Q: What does DFT-PBEsol give for Ni4PdCo (No. 65) (+2.25% biaxial strain parallel to (001))?
A: The DOS within ~0.2 eV of EF is 1.407 states/eV per atom, the spin polarization near the Fermi level is -78.87 %, the largest local magnetic moment (spin contribution) is 1.880 μ_B, the E(ε) − E(0) is 9.041 meV/atom and the average in-plane stress (tensile positive) is 5.395 GPa.

Q: What does hybrid DFT (HSE06) give for Bi2CdCa2 (No. 36) (in the unit cell of Sr2CdBi2)?
A: The calculated bandgap is 0.31 eV.

Q: What does DFT (r2SCAN) give for ordered Sc0.25Al0.75N (No. 38) (P = 2 GPa)?
A: The mean atomic volume is 11.3 Å^3/atom.

Task: estimate the DFT (r2SCAN) result for ordered AlAs0.5Sb0.5 (No. 156) (+0.5% biaxial strain parallel to (0001)).
Answer: a-axis lattice constant 4.201 Å, lattice constant c 6.888 Å, D_calc 3.954 g/cc, mean nearest-neighbor separation 2.527 Å, shortest Al–neighbor distance in the first coordination shell 2.474 Å and distance from Al to its farthest first-shell neighbor 2.675 Å

Q: What does vdW-DF3-opt1 give for Ag3PdTi4 (No. 123)?
A: The heat of formation is -0.10 eV per atom.

Q: What does RS-DDH+SOC give for TlGaF6 (R-3)?
A: The calculated bandgap is 7.09 eV.

Q: What does PBEsol+SOC give for HfNb2V3N6 (P312)?
A: The magnetization M is 0.03 μ_B/atom.

Task: estimate the rev-vdW-DF2 result for SiPt (No. 221).
Answer: DOS within ~0.4 eV of EF 0.396 states/eV per atom

Q: What does DD-r²SCANH give for Cd2HgSe3 (No. 9)?
A: The calculated bandgap is 1.04 eV.

Task: estimate the DFT-PBEsol result for cubic inverse perovskite Sr3GeO.
Answer: mean atomic volume 25.0 Å^3/atom
Experiment gives Sr3GeO (Pnma) a volume of 25.73 Å³/atom (diffraction).

Task: estimate the DFT (r2SCAN) result for MnTa2 (No. 140).
Answer: D_calc 14.29 g/cc, mean nearest-neighbor separation 2.605 Å, a-axis lattice constant 6.179 Å, lattice constant c 5.075 Å and mean bond length at the Ta site for 15-fold coordination 3.024 Å

Task: estimate the DFT (r2SCAN) result for AgPt3 (No. 12).
Answer: calculated bandgap 0.00 eV

Task: estimate the PET-OMAD-S (machine-learned potential) result for GaCdRbBr6 (No. 149).
Answer: lowest zone-center optical phonon frequency (negative if imaginary) 27.81 cm-1

Task: estimate the DFT (r2SCAN) result for AlGaB3N5 (No. 160).
Answer: electron effective mass m* 0.44 m_e

Task: estimate the DFT (r2SCAN) result for Au2PtBa3As3 (No. 155).
Answer: mean atomic volume 27.1 Å^3/atom

Q: What does PET-MAD-S 1.6 (machine-learned potential) give for RbN3 (No. 166)?
A: The C44 is 4.02 GPa, the VRH Poisson's ratio is 0.347, the longitudinal acoustic velocity (polycrystalline average) is 3.166 km s⁻¹, the S-wave velocity of the polycrystalline material is 1.534 km s⁻¹ and the Debye temperature from elastic wave velocities is 178.7 K.